First-principles data

compound, space group, theory, volume per atom [Å³ per atom], lab value
Sc3Ir2PdAl3, #189, r2SCAN, 17.2, -
δ-germanium disulfide, -, r2SCAN+rVV10, 23.9, GeS2 (I-42d): volume 22.88 Å³/atom (diffraction)
LaHf2Sn, #63, r2SCAN, 27.4, -
SrPdSn6, #38, r2SCAN, 26.9, -
LaRuGa4, #63, r2SCAN, 19.1, -
Ba3Au4Sb4, #12, r2SCAN+rVV10, 28.9, -
C12H7Cl4NO2S, #2, r2SCAN+rVV10, 13.1, -
Am2O2I, #12, r2SCAN, 22.6, -
Sc2GaTe, #63, r2SCAN, 22.6, -
BaAg2Se2, #164, r2SCAN+rVV10, 26.2, -
MnIr2Pt, #123, r2SCAN, 14.2, -
K2SrNpTe4, #10, r2SCAN+rVV10, 37.5, -
LaPd2Au, #123, r2SCAN, 19.5, -
Ca2Sc2Sb2P, #139, r2SCAN+rVV10, 27.0, -
Fe3SnGe2, #191, r2SCAN, 15.7, -
Na3NdAc2Te6, #12, r2SCAN+rVV10, 35.2, -